Computed values

rock-salt MgSe (Fm-3m) was studied in DFT (PBEsol) (remark: without LO-TO splitting), where its highest Γ-point phonon frequency equals 190 cm-1.

Within DFT (PBEsol), MoRuV2 (Fm-3m, No. 225) (at 3 GPa) (remark: without LO-TO splitting) is found to have a highest Γ-point phonon frequency of 255 cm-1.

Within DFT-LDA, ordered Zn0.25Cd0.75Te (P-43m, No. 215) (-3.6% uniaxial strain along [110]) (remark: without LO-TO splitting) is found to have a highest Γ-point phonon frequency of 182 cm-1.

La2SSe2 (P-6m2) (-1.2% biaxial strain in the (10-10) plane) was studied in DFT (PBE) (remark: without LO-TO splitting), where its highest Γ-point phonon frequency equals 306 cm-1.

Al2S3 (Cc, No. 9) (on the lattice of Ga2S3) was studied in DFT (PBE) (remark: without LO-TO splitting), where its highest Γ-point phonon frequency equals 488 cm-1.

Within r²SCAN+D4, orthorhombic SiS2 (Ibam) (+2.4% biaxial strain in the (001) plane, other dimensions held) (remark: without LO-TO splitting) is found to have a highest Γ-point phonon frequency of 625 cm-1. Experimentally, unstrained SiS2 (bulk chain structure of edge-sharing tetrahedra, Ibam) has a highest zone-centre phonon of 630 cm⁻¹ (Raman).

GaSb was studied in DFT (PBE) (remark: without LO-TO splitting), where its highest Γ-point phonon frequency equals 211 cm-1. In the lab, it shows a highest zone-centre phonon of 226 cm⁻¹ (by Raman scattering, on a bulk sample).

Within DFT (PBEsol), HgZn3S4 (Pm) (at 6 GPa) (remark: without LO-TO splitting) is found to have a highest Γ-point phonon frequency of 376 cm-1.

Within PET-OMat-S (machine-learned potential), AlBiLa2O6 (P4/mmm, No. 123) (remark: without LO-TO splitting) is found to have a highest Γ-point phonon frequency of 774 cm-1.

Within PET-MAD-S 1.6+D3(BJ) (machine-learned potential), GeSSe (C2/m, No. 12) (remark: without LO-TO splitting) is found to have a highest Γ-point phonon frequency of 358 cm-1.

ZrGe4SiN8 (R3m) was studied in PET-OMAD-S (machine-learned potential) (remark: without LO-TO splitting), where its highest Γ-point phonon frequency equals 945 cm-1.

Within DFT (PBEsol), CoAgAl2 (P4/mmm) (-1.2% biaxial strain in the (001) plane) (remark: without LO-TO splitting) is found to have a highest Γ-point phonon frequency of 345 cm-1.

Within PW91, a sheet of CoCl2 (+0.75% uniaxial strain along a shortest lattice vector) (remark: without LO-TO splitting) is found to have a highest Γ-point phonon frequency of 252 cm-1.

MnP-type NiSi (Pnma, No. 62) was studied in DFT (PBE) (remark: without LO-TO splitting), where its highest Γ-point phonon frequency equals 397 cm-1. In the lab, NiSi (Pnma) shows a highest zone-centre phonon of 398 cm⁻¹ (film, Raman scattering at room temperature).

Within MACE-MPA-0 (machine-learned potential), Ti3Fe3Sn2 (P-6m2) (remark: without LO-TO splitting) is found to have a highest Γ-point phonon frequency of 184 cm-1.

ordered W0.5Mo0.5Te2 (P-6m2, No. 187) was studied in rVV10 (remark: without LO-TO splitting), where its highest Γ-point phonon frequency equals 271 cm-1.